We ran HSEsol on a (110)-oriented surface of ZnTe (8.7 Å slab) and found that its calculated lowest direct band-gap energy E_dir is 2.537 eV. As measured, bulk ZnTe (F-43m) has a band gap of 2.26 eV (bulk).
When Ba6SiGeO10 (I-42m) is calculated with GGA-PBE, the lattice parameter a is 7.426 angstrom and the c-axis length is 11.57 angstrom.
When the (10-10) surface of α-quartz SiO2 (P3121) (15.9 Å film) is calculated with r²SCAN, the calculated lowest direct band-gap energy E_dir is 3.336 eV. As measured, bulk SiO2 (P42/mnm) has an optical gap of 8.75 eV (single crystal, 290 K, optical absorption threshold).
We ran GGA-PBEsol on a two-dimensional structure of MoSe2 and found that its E_vac − E_CBM is 3.95 eV.